## CoNi in R-3m
r2SCAN+DMFT at 600 K with a fixed double counting results
light transmittance τv (metal film, thickness 10 nm, DMFT): 25 %
PM-phase bandgap Eg in the DMFT calculation of optical spectra: 0.0 eV
DMFT optical spectral weight below 0.5 eV relative to band theory: 71 %
DMFT absorption coefficient at 5000 nm: 54.6 per μm
R(5000 nm) from DMFT: 93 %
solar-weighted absorptance of a smooth, flat surface from dynamical mean-field theory: 26.6 %

## NdCo4B in P6/mmm
r2SCAN+DMFT at 600 K with a fixed double counting results
remark: 4f levels left out
light transmittance τv (metal film, thickness 10 nm, DMFT): 21 %
PM-phase bandgap Eg in the DMFT calculation of optical spectra: 0.0 eV
DMFT optical spectral weight below 0.5 eV relative to band theory: 90 %
DMFT absorption coefficient at 5000 nm: 29.4 per μm
R(5000 nm) from DMFT: 85 %
solar-weighted absorptance of a smooth, flat surface from dynamical mean-field theory: 36.9 %

## Zr6Co16Ge7 in Fm-3m
r2SCAN+DMFT at 600 K with a fixed double counting results
light transmittance τv (metal film, thickness 10 nm, DMFT): 22 %
PM-phase bandgap Eg in the DMFT calculation of optical spectra: 0.0 eV
DMFT optical spectral weight below 0.5 eV relative to band theory: 99 %
DMFT absorption coefficient at 5000 nm: 22.2 per μm
R(5000 nm) from DMFT: 80 %
solar-weighted absorptance of a smooth, flat surface from dynamical mean-field theory: 39.6 %

## ScFe6Ga6 in Immm
r2SCAN+DMFT at 600 K with a fixed double counting results
light transmittance τv (metal film, thickness 10 nm, DMFT): 23 %
PM-phase bandgap Eg in the DMFT calculation of optical spectra: 0.0 eV
DMFT optical spectral weight below 0.5 eV relative to band theory: 67 %
DMFT absorption coefficient at 5000 nm: 25.5 per μm
R(5000 nm) from DMFT: 81 %
solar-weighted absorptance of a smooth, flat surface from dynamical mean-field theory: 42.4 %

## PrFe4B4 in P42/n
r2SCAN+DMFT at 600 K with a fixed double counting results
remark: 4f levels left out
light transmittance τv (metal film, thickness 10 nm, DMFT): 25 %
PM-phase bandgap Eg in the DMFT calculation of optical spectra: 0.0 eV
DMFT optical spectral weight below 0.5 eV relative to band theory: 102 %
DMFT absorption coefficient at 5000 nm: 13.7 per μm
R(5000 nm) from DMFT: 70 %
solar-weighted absorptance of a smooth, flat surface from dynamical mean-field theory: 45.6 %

## YCoSn in Pnma
r2SCAN+DMFT at 600 K with a fixed double counting results
light transmittance τv (metal film, thickness 10 nm, DMFT): 32 %
PM-phase bandgap Eg in the DMFT calculation of optical spectra: 0.0 eV
DMFT optical spectral weight below 0.5 eV relative to band theory: 99 %
DMFT absorption coefficient at 5000 nm: 19.3 per μm
R(5000 nm) from DMFT: 77 %
solar-weighted absorptance of a smooth, flat surface from dynamical mean-field theory: 51.5 %

## Mn4Fe2Ga3 in P-3m1
r2SCAN+DMFT at 600 K with a fixed double counting results
light transmittance τv (metal film, thickness 10 nm, DMFT): 23 %
PM-phase bandgap Eg in the DMFT calculation of optical spectra: 0.0 eV
DMFT optical spectral weight below 0.5 eV relative to band theory: 62 %
DMFT absorption coefficient at 5000 nm: 22.2 per μm
R(5000 nm) from DMFT: 80 %
solar-weighted absorptance of a smooth, flat surface from dynamical mean-field theory: 43.1 %

## LaYMn4Si4 in P4/mmm
r2SCAN+DMFT at 600 K with a fixed double counting results
light transmittance τv (metal film, thickness 10 nm, DMFT): 29 %
PM-phase bandgap Eg in the DMFT calculation of optical spectra: 0.0 eV
DMFT optical spectral weight below 0.5 eV relative to band theory: 59 %
DMFT absorption coefficient at 5000 nm: 18.7 per μm
R(5000 nm) from DMFT: 76 %
solar-weighted absorptance of a smooth, flat surface from dynamical mean-field theory: 48.4 %

## Heusler Co2FeGe in Fm-3m
r2SCAN+DMFT at 600 K with a fixed double counting results
light transmittance τv (metal film, thickness 10 nm, DMFT): 27 %
PM-phase bandgap Eg in the DMFT calculation of optical spectra: 0.0 eV
DMFT optical spectral weight below 0.5 eV relative to band theory: 58 %
DMFT absorption coefficient at 5000 nm: 23.1 per μm
R(5000 nm) from DMFT: 81 %
solar-weighted absorptance of a smooth, flat surface from dynamical mean-field theory: 41.3 %

## CaTi2N3 in Immm
r2SCAN+DMFT at 600 K with no U on the anions results
light transmittance τv (metal film, thickness 10 nm, DMFT): 63 %
solar-weighted absorptance of a smooth, flat surface from dynamical mean-field theory: 68.2 %
R(5000 nm) from DMFT: 90 %
PM-phase bandgap Eg in the DMFT calculation of optical spectra: 0.0 eV

## NaFe4Sb12 skutterudite
r2SCAN+DMFT at 600 K with no U on the anions and a fixed double counting results
light transmittance τv (metal film, thickness 10 nm, DMFT): 13 %
PM-phase bandgap Eg in the DMFT calculation of optical spectra: 0.0 eV
DMFT optical spectral weight below 0.5 eV relative to band theory: 72 %
DMFT absorption coefficient at 5000 nm: 17.7 per μm
R(5000 nm) from DMFT: 76 %
solar-weighted absorptance of a smooth, flat surface from dynamical mean-field theory: 45.3 %
lab value: band gap 0 eV (a metal, no gap)

## CsCl-type CoGa
r2SCAN+DMFT at 600 K with a fixed double counting results
light transmittance τv (metal film, thickness 10 nm, DMFT): 39 %
PM-phase bandgap Eg in the DMFT calculation of optical spectra: 0.0 eV
DMFT optical spectral weight below 0.5 eV relative to band theory: 84 %
DMFT absorption coefficient at 5000 nm: 32.6 per μm
R(5000 nm) from DMFT: 91 %
solar-weighted absorptance of a smooth, flat surface from dynamical mean-field theory: 48.6 %